Calculated properties

Formula; Symmetry; System; Theory; Remark; V/N [Å³ per atom]; lab value
2H-CuO2Sc; P6_3/mmc; -1% uniaxial strain along [0001]; PET-OMat-S+D3(BJ) (machine-learned potential); -; 12.7; unstrained CuO2Sc (P63/mmc): volume 12.78 Å³/atom (11 K, diffraction)
tetragonal BaN2Ti; I-42d; -; LDA; -; 16.2; -
Ba4AsSe2Cl; P2/m; -; LDA; -; 33.7; -
Nb4ZnGaC2; P-6m2; -; HSE06; -; 14.4; -
rhombohedral LuNaO6P2; R3; -; PBEsol; -; 13.9; -
Ti3ZrRu4; Pmmm; -; r²SCAN+SOC; -; 15.2; -
chalcopyrite Sb2SiZn; -; -; optB88-vdW; -; 28.3; -
Heusler Co2GaMn; Fm-3m; +2% biaxial strain in the (111) plane; HSE06; doubtful; 14.0; -
triclinic Mo2Nb3Ni3Ru3W; P-1; -; PBEsol; -; 14.1; -
L10 FePt; -; +1% uniaxial strain along [100]; MEAM (force field); -; 13.4; unstrained FePt (P4/mmm): volume 13.70 Å³/atom (diffraction)
CHf2In MAX phase; P6_3/mmc; at 12 GPa; TPSS; -; 16.3; -
orthorhombic Al2IrY; Cmcm; -; TM; -; 18.6; -
orthorhombic AgCl4K3; Cmmm; -; optB88-vdW; -; 27.6; -
orthorhombic BaMgZn2; Amm2; -; r²SCAN; -; 27.7; -
tetragonal AsNb; P4/nmm; -; MS1; -; 16.9; AsNb (I41md): volume 17.39 Å³/atom (diffraction)
antiperovskite AlCTi3; -; +2.4% biaxial strain in the (001) plane; WC; -; 14.9; -